DFT results

When tetragonal intermetallic TiMoCoAl5 [P4/mmm, #123] (+1% uniaxial strain along [100]) is calculated with EAM (force field), the mean atomic volume is 16.1 Å³/atom. When monoclinic SiGe [Cm, #8] is calculated with DFT (PBEsol), the mean atomic volume is 21.3 Å³/atom. When Sr2Zr7O16 [R-3] is calculated with DFT (PBEsol), the mean atomic volume is 12.6 Å³/atom. We ran MACE-MPA-0 (machine-learned potential) on monoclinic Ag2CuO3 (silver copper oxide) [C2/c, #15] (+3% uniaxial strain along [100]) and found that its mean atomic volume is 13.6 Å³/atom. We ran DFT (r2SCAN) on orthorhombic TaWMoN3 (tantalum tungsten molybdenum nitride) [Amm2, #38] and found that its mean atomic volume is 10.4 Å³/atom. As measured, Na (Im-3m) has a volume of 39.49 Å³/atom (293 K, diffraction). We ran AM05 on body-centered cubic Na and found that its mean atomic volume is 36.6 Å³/atom. When cubic TiHfMgSrO6 [F-43m, #216] is calculated with DFT (PBEsol), the mean atomic volume is 12.5 Å³/atom. When trigonal FeBN2 [P-3m1, #164] (at 8 GPa) is calculated with DFT-LDA, the mean atomic volume is 8.4 Å³/atom. We ran PET-OMat-S (machine-learned potential) on orthorhombic CoNi3Si8 (cobalt nickel silicide) [Pmmm, #47] (at 10 GPa) and found that its mean atomic volume is 12.4 Å³/atom. When GaAlP2 [P3m1] is calculated with PET-OMAD-S+D3(BJ) (machine-learned potential), the mean atomic volume is 19.8 Å³/atom. Experiment gives unstrained BN (F-43m) a volume of 5.91 Å³/atom (diffraction). We ran GFN1-xTB (tight binding) on w-BN [P63mc] (-1% uniaxial strain along [1-100]) and found that its mean atomic volume is 5.9 Å³/atom. We ran DFT (PBE) on orthorhombic CuNaH2S2 [Pccm, #49] (-1% biaxial strain in the (010) plane) and found that its mean atomic volume is 17.0 Å³/atom. Experiment gives unstrained AlN (P63mc) a volume of 10.43 Å³/atom (diffraction). We ran DFT (PBEsol) on wurtzite AlN (-0.5% uniaxial strain along [1-100]) and found that its mean atomic volume is 10.4 Å³/atom. When trigonal MgZn3O4 (magnesium zinc oxide) [P3m1, #156] (+0.5% biaxial strain in the (0001) plane) is calculated with PET-OMat-S (machine-learned potential), the mean atomic volume is 12.4 Å³/atom. Experimentally, unstrained FeB (Pnma) has a volume of 8.23 Å³/atom (300 K, diffraction). When orthorhombic FeB (iron boride) [Pnma, #62] (-0.5% biaxial strain in the (001) plane) is calculated with DFT (PBEsol), the mean atomic volume is 7.7 Å³/atom. When Zn2Hg2S3Se [Pmm2] (-0.8% uniaxial strain along [100]) is calculated with Stillinger-Weber (force field), the mean atomic volume is 23.1 Å³/atom. We ran MACE-MPA-0 (machine-learned potential) on tetragonal intermetallic Ni5Pd3 [I4/mmm, #139] (+0.5% biaxial strain in the (001) plane) and found that its mean atomic volume is 12.8 Å³/atom. When CdZn4S5 [R3m] (-1% uniaxial strain along [0001]) is calculated with DFT (PBEsol), the mean atomic volume is 20.2 Å³/atom. Experimentally, WS2 (R3m) has a volume of 17.74 Å³/atom (diffraction). We ran DFT-LDA on 3R-WS2 [R3m] and found that its mean atomic volume is 17.1 Å³/atom. We ran DFT (PBE) on tetragonal intermetallic Hf2Cd [I4/mmm, #139] and found that its mean atomic volume is 22.0 Å³/atom. We ran PET-OMat-S (machine-learned potential) on CdHgSe2 [P3m1] and found that its mean atomic volume is 30.4 Å³/atom. We ran DFT (r2SCAN) on Au3Pb [Fm-3m] and found that its mean atomic volume is 20.4 Å³/atom. We ran TPSS on zinc-blende GaSb and found that its mean atomic volume is 29.4 Å³/atom. In the lab, PbTe (Fm-3m) shows a volume of 33.61 Å³/atom (298 K, diffraction). When B1 PbTe is calculated with MS2, the mean atomic volume is 33.3 Å³/atom. Experiment gives unstrained ScN (Fm-3m) a volume of 11.46 Å³/atom (diffraction). We ran DFT (PBEsol) on rock-salt ScN [Fm-3m, #225] (-2% biaxial strain in the (001) plane) and found that its mean atomic volume is 10.9 Å³/atom. Experimentally, YNi3Ga2 (P6/mmm) has a volume of 14.99 Å³/atom (diffraction). We ran DFT (PBE) on YNi3Ga2 [P6/mmm] and found that its mean atomic volume is 15.0 Å³/atom. When tetragonal La2ScGaO6 (lanthanum scandium gallium oxide) [P4/mmm, #123] is calculated with DFT (PBEsol), the mean atomic volume is 12.3 Å³/atom. When rhombohedral MoNiSi4 (molybdenum nickel silicide) [R-3m, #166] is calculated with DFT (PBEsol), the mean atomic volume is 14.2 Å³/atom. When cubic intermetallic Hg2Pb [Fd-3m, #227] is calculated with PET-OMat-S (machine-learned potential), the mean atomic volume is 28.0 Å³/atom. We ran MACE-MPA-0 (machine-learned potential) on orthorhombic CoMnFeS4 (cobalt manganese iron sulfide) [Imma, #74] (remark: not the ground state) and found that its mean atomic volume is 15.1 Å³/atom. We ran MACE-MPA-0 (machine-learned potential) on Hg8S7Se [P3m1] and found that its mean atomic volume is 27.6 Å³/atom. We ran DFT (PBEsol) on rhombohedral AgCoO2 (silver cobalt oxide) [R-3m, #166] and found that its mean atomic volume is 10.4 Å³/atom.